Computed values

formula, space group, measured, functional, cell volume per atom [Å3/atom]
HfPdBi2Se6, P21, -, r2SCAN+rVV10, 25.8
BeNiMn6Nb4, P-3m1, -, r²SCAN, 14.0
Li2CuVO4, Pna21, -, r2SCANh, 10.8
CuBaO2, I41/amd, -, r2SCAN+U, 16.5
Au2AgTiP5, Pm, -, r2SCAN+rVV10, 17.3
GaNiCoAs, Pmn21, -, r²SCAN, 13.2
HfYGe2N5, P21/m, -, r²SCAN, 13.1
FeNdTe3, Pmc21, -, r2SCAN+rVV10, 28.7
MnNb3, Cmmm, -, r²SCAN, 17.1
Cr2O3, R32, Cr2O3 (R-3c): volume 9.64 Å³/atom (diffraction), r2SCAN+U, 9.7
V2AlFeNi2O8, C2/m, -, r2SCAN+U, 10.3
K5SiN3, P21/m, -, r²SCAN, 33.5
AuSr2Sb, Fm-3m, -, r2SCAN+rVV10, 30.1
BiPtTiO6, P312, -, r2SCAN+rVV10, 12.2
Lu6CdSnO12, Pcca, -, HSE06, 13.8
TiYN, P63/mmc, -, r²SCAN, 16.1
RbBe2BO3F2, R32, "volume 12.53 Å³/atom (293 K, diffraction)", r²SCAN, 12.5
FeLi2F4, I4/m, -, r2SCAN+U, 14.1
BeAg2Cs2As2, C2/m, -, r²SCAN, 36.3
cubic ZrCaF6, Fm-3m, -, SCAN, 19.3
Sc2Zn3LiS6, R3m, -, r2SCAN+rVV10, 18.6
Ir5Ta2Si, P-4m2, -, r²SCAN, 15.4
Al4GaN5, I-4, -, r²SCAN, 10.6
Ga6B, C2/m, -, r²SCAN, 17.4